Computed values

ordered GaP<sub>0.5</sub>Sb<sub>0.5</sub> (C2/m)
functional: SG4
computed band gap: 0.00 eV

BaZrN2, (100) film, about 10 Å thick, with Ca for the outermost Ba
functional: sX-LDA
computed band gap: 1.76 eV

ordered PbSe<sub>0.5</sub>Te<sub>0.5</sub> (P4/nmm), (100) facet, film 8.9 angstroms in thickness
functional: HSE12
computed band gap: 1.52 eV
experiment: bulk PbSe0.5Te0.5 (alloy, Fm-3m): band gap 0.3 eV (300 K, optical gap)

Sc<sub>3</sub>Ru<sub>2</sub>NiSn<sub>3</sub> (P-62m), (10-10) facet, film 19.2 angstroms in thickness
functional: HSE
computed band gap: 0.00 eV

Ta3TiC4 (R-3m)
functional: HSE
computed band gap: 0.00 eV

ScZnIn (P6<sub>3</sub>mc), (11-20) facet, film 4.5 angstroms in thickness
functional: HISS
computed band gap: 0.00 eV

CdSn<sub>3</sub>Te<sub>4</sub> (P4/mmm), (110) facet, film 9.3 angstroms in thickness
functional: HSE
remark: doubtful
computed band gap: 0.61 eV
experiment: CdSn3Te4 (rock salt, Fm-3m): optical gap 0.8 eV (film, direct, optical transmittance)

P<sub>2</sub>WO<sub>8</sub> (P-3m1)
functional: HSEsol
computed band gap: 3.06 eV

CoPt<sub>4</sub>, slab cut parallel to the (10-11) plane, roughly 7 Å in thickness, a {733} face of the cubic parent, outermost platinum substituted with nickel
functional: HSE
computed band gap: 0.00 eV

MgRhIn<sub>2</sub> (Cmcm), (001) facet, film 4.2 angstroms in thickness
functional: HSE
computed band gap: 0.00 eV

Cs2KRbTe6 (Cm)
functional: DFT-LDA
computed band gap: 0.60 eV

TaPt<sub>2</sub>Si<sub>3</sub> (Pmc2<sub>1</sub>), (010) facet, film 9.3 angstroms in thickness
functional: HSE
computed band gap: 0.00 eV

BaMo<sub>3</sub>Te<sub>3</sub>, slab cut parallel to the (0001) plane, roughly 11 Å in thickness, outermost Ba sites occupied by Tl
functional: GGA-PBEsol
computed band gap: 0.00 eV

ordered Ga<sub>0.5</sub>Al<sub>0.5</sub>As (P-3m1)
functional: DFT-LDA
computed band gap: 0.00 eV

α-uranium(VI) oxide (P-3m1), (10-10) facet, film 19.5 angstroms in thickness
functional: rVV10+U
computed band gap: 1.77 eV
experiment: UO3 (P-3m1): band gap 2.26 eV (film, UV-vis spectroscopy)

Zr<sub>3</sub>Ti<sub>2</sub>NbSn<sub>2</sub>Pb (Amm2)
functional: DFT-LDA
computed band gap: 0.00 eV